First-principles data

* Al2 Cd1 Hf1 O6 in P3̄m1, No. 164: GGA-PBE enthalpy of formation -2.60 eV per atom
* alpha-molybdenum diboride, neutral molybdenum monovacancy (VMo), calculated in a cell of 24 atoms: r²SCAN mean radial shift ⟨Δr⟩ of the defect's first neighbours (negative if inward) -0.044 Å, maximum host-atom displacement Δr_max 0.047 Å
* Hf1 Se1 Te1 in P3m1, No. 156, free-standing 2D crystal, 3 ML: PBE+D3(BJ) cleavage energy 0.48 J/m2
* Al1 Ga3 P1 Sb3 in Pm, No. 6: GGA-PBEsol volume 26.5 Å³/atom
* Mo1 Se1 Te1 in P6₃mc, No. 186, free-standing 2D crystal, layer number N = 1: rev-vdW-DF2 (remark: doubtful) CBM effective mass 0.64 m_e
* Al1 B2 Ga3 P6 in Pm, No. 6, neutral phosphorus on the gallium site (PGa) (site 3 of 3), 24-site supercell, all Δμ = 0 relative to the elemental phases: PBEsol+D3(BJ) (remark: doubtful: it includes the strain energy of another functional's geometry) formation energy E_f 2.04 eV
* WC-type niobium nitride in P6̄m2, No. 187, (112̄0)-oriented surface, 10.3 Å thin film: GGA-PBE (remark: doubtful: it includes the strain energy of another functional's geometry) surface energy γ 2.88 J/m2
* CrSBr in Pmmn: rev-vdW-DF2 magnetization M 1.00 μB per atom [measured: saturation moment per atom = 0.9167 μB (orthorhombic layered van der Waals, single crystal, in a saturating field, magnetization)]
* antifluorite lithium selenide in Fm3̄m, No. 225, (1 1 0)-oriented surface, 4.3 Å thin film: r²SCAN E_vac − E_VBM 5.43 eV
* Ge2 Si3 Sn1 in Cm, No. 8: rev-vdW-DF2 (remark: doubtful: the gap is so narrow that the bands may be crossed or inverted) calculated bandgap 0.02 eV
* Co2 Fe1 Pt1 in Pmmm, No. 47, neutral iron on the platinum site (FePt), calculated in a cell of 32 atoms: GGA-PBEsol density of electronic states g(E) within roughly 0.4 eV on either side of the Fermi level 1.133 states/eV per atom, spin polarisation near the Fermi level -46.43 %, total magnetization of the cell 53.01 Bohr magnetons, maximum spin magnetic moment on a single atom 2.735 Bohr magnetons
* MnSbSe2I in C2/m: GGA-PBEsol enthalpy of formation -0.37 eV per atom
* Sb2 Se2 Te1 in R3̄m, No. 166, neutral tellurium on the selenium site (TeSe), 35-site supercell, all Δμ = 0 relative to the elemental phases: PBE+D3(BJ) formation energy E_f 0.23 eV
* In2GaP3 in Imm2, (100) surface, 4.0 Å film: PW91 E_vac − E_VBM 5.35 eV
* O3 S5 Zr4 in Pm, No. 6: r²SCAN hole eff. mass (directional harmonic avg.) 0.687 m_e
* orthorhombic NaH₂N, neutral sodium self-interstitial (Naᵢ), 32-site supercell, all Δμ = 0 relative to the elemental phases: AM05 (remark: doubtful: it includes the strain energy of another functional's geometry) formation energy E_f 1.03 eV